Computed values

Q: What does GW (G₀W₀@LDA) give for ordered Sn0.5Si0.5O2 (Cmmm) (-0.75% isotropic strain within the (010) plane)?
A: The calculated band gap Eg is 4.52 eV.

Q: What does GGA-PBEsol give for In2TeS (Fmmm) (+1.6% biaxial strain in the (001) plane, other dimensions held)?
A: The calculated band gap Eg is 0.00 eV.

Experimentally, GaAs (F-43m) has a band gap of 1.4 eV (cubic, 298 K).
Q: What does HSE06@PBE give for zinc-blende GaAs?
A: The calculated band gap Eg is 1.26 eV.

As measured, CsCl (CsCl type, Pm-3m) has a band gap of 8.3 eV (mostly low-temperature values).
Task: estimate the HSE06@PBE result for rock-salt CsCl (Fm-3m).
Answer: calculated band gap Eg 6.27 eV

Q: What does HSE06@PBE give for ZnSiO3 (Cm)?
A: The calculated band gap Eg is 2.97 eV.

Task: estimate the LAK result for layered perovskite LiLaNb2O7 (I-4m2).
Answer: calculated band gap Eg 2.27 eV

Task: estimate the GLLB-SC result for B3 Ga1 N2 P2 (Pmm2) (2 GPa).
Answer: calculated band gap Eg 1.26 eV

Task: estimate the GGA-PBE result for Mo1 Os1 Ta2 (Fm-3m) (+1.5% isotropic strain within the (001) plane).
Answer: calculated band gap Eg 0.00 eV

Task: estimate the GGA-PBE result for ordered W0.25Mo0.75 (R-3m) (under uniaxial strain of +2.4% in the [1-100] direction).
Answer: calculated band gap Eg 0.00 eV

Q: What does GLLB-SC give for Au1 Cl4 Sc1 (C2/m) (6 GPa)?
A: The calculated band gap Eg is 2.46 eV.

Q: What does PBE0@PBE give for ordered Ta1.5Nb0.5O5 (Pmm2)?
A: The calculated band gap Eg is 4.32 eV.

Experimentally, unstrained LiNbO3 (R3c) has a band gap of 4.0 eV (approximate value).
Task: estimate the GGA-PBE result for trigonal LiNbO3 (-1.5% isotropic strain within the (10-10) plane).
Answer: calculated band gap Eg 3.46 eV

Task: estimate the HSE06@PBE result for Cd1 O8 W2 Zn1 (P2).
Answer: calculated band gap Eg 4.70 eV

As measured, unstrained In2Ge2O7 (C2/m) has a band gap of 4.43 eV.
Q: What does HSE06@PBE give for monoclinic In2Ge2O7 (under uniaxial strain of -0.8% in the [100] direction)?
A: The calculated band gap Eg is 3.50 eV.

Experimentally, unstrained GaP0.8As0.2 (alloy, F-43m) has a band gap of 2.06 eV (polycrystal, indirect, photovoltaic and luminescence).
Q: What does GGA-PBEsol give for ordered GaP0.8As0.2 (R3m) ([0001], [1-100] shear strain component = +1.5%)?
A: The calculated band gap Eg is 1.25 eV.

Measurements on YRu2 (P63/mmc) find a band gap of 0 eV (C14, a metal, no gap).
Task: estimate the r²SCAN result for MgZn2-type YRu2.
Answer: calculated band gap Eg 0.00 eV

Q: What does GGA-PBEsol give for a 2D sheet of Mo1 S6 W2?
A: The calculated band gap Eg is 1.86 eV.

Task: estimate the LAK result for ordered Sn0.125Si0.875 (Amm2) (+2% isotropic strain within the (001) plane).
Answer: calculated band gap Eg 0.71 eV

Q: What does GGA-PBEsol give for ordered Sn0.5Ge0.5O2 (Cmmm)?
A: The calculated band gap Eg is 0.93 eV.

Q: What does r2SCAN0 give for O12 Sb4 Si3 (I-43d)?
A: The calculated band gap Eg is 6.32 eV.

Task: estimate the GW (G₀W₀@PBE) result for ordered Al0.5Ga0.5Sb (P3m1).
Answer: calculated band gap Eg 0.84 eV

Q: What does GGA-PBE give for Cl3 Cs2 I3 Sr2 (P-4m2)?
A: The calculated band gap Eg is 3.94 eV.

Task: estimate the GGA-PBEsol result for As2 B1 Ni6 (P-62m).
Answer: calculated band gap Eg 0.00 eV

Task: estimate the GW (G₀W₀@PBEsol) result for HfZr3O8 (P-4m2) (+6.75% shear strain between [001] and [110]).
Answer: calculated band gap Eg 5.78 eV

Measurements on BaZrO3 (Pm-3m) find a band gap of 4.97 eV (powder, 295 K, diffuse reflectance).
Q: What does HSE give for cubic BaZrO3 (Pm-3m)?
A: The calculated band gap Eg is 4.76 eV.

Task: estimate the GGA-PBE result for NaCl-type HfC (-3% (001) biaxial strain, out-of-plane dimension fixed).
Answer: calculated band gap Eg 0.00 eV

Task: estimate the PBE+D3(BJ) result for Al1 In1 O4 Zn1 (Imma).
Answer: calculated band gap Eg 2.01 eV

In the lab, AlF3 (R-3c) shows a band gap of 11.0 eV (approximate value).
Task: estimate the PBE0 result for rhombohedral AlF3.
Answer: calculated band gap Eg 10.71 eV

Q: What does GGA-PBE give for Br1 Cl2 Rb3 (P-6m2) (under uniaxial strain of +1.2% in the [0001] direction)?
A: The calculated band gap Eg is 4.17 eV.

As measured, HgCl (I4/mmm) has a band gap of 3.5 eV.
Q: What does HSE06@PBE give for HgCl (I4/mmm)?
A: The calculated band gap Eg is 3.26 eV.

Task: estimate the DFT-LDA result for Ga1 S1 Se1 Tl1 (P-6m2).
Answer: calculated band gap Eg 0.15 eV

Task: estimate the HSEsol result for Pt1 Se2 Te4 W2 (P3m1) (at the lattice parameters of Cr2PtSe2Te4).
Answer: calculated band gap Eg 0.00 eV